Computed values

formula  space group  system  method  result  experiment
Pt2ThO6  #162  (10-11) face  DFT-r2SCAN  VBM depth below vacuum 5.40 eV  -
NaSi2N3  #36  (010) face  DFT-r2SCAN  surface formation energy 1.86 J m⁻²  -
LaCuS2  #14  -  DFT-r2SCAN  D_calc 5.33 g cm⁻³; atomization energy per atom 5.13 eV atom⁻¹  density = 5.3 g/cm³ (monoclinic, single crystal, X-ray density)
MgZn2Te2Se  #156  substitutional Sb impurity at the Te site  r²SCAN, against HSE06's band edges  acceptor ionisation energy (E_A − E_V) 0.63 eV; deepest defect level measured from the nearest band edge 0.63 eV; acceptor-related photoluminescence band maximum ħω_max 1.41 eV; classical capture barrier 1.63 eV  -
ScCoRuSi  #216  -  DFT-r2SCAN  mean formation energy of a set of vacancies 1.29 eV  -
NiTe3  #12  -  r²SCAN+rVV10  bulk modulus K 68 GPa  -
ReTc3O  #164  (0001) face  DFT-r2SCAN  surface formation energy 0.04 J m⁻²  -
NdCo4B  #191  -  DFT-r2SCAN  volume per atom 12.8 Å³ per atom  volume = 12.84 Å³/atom (diffraction)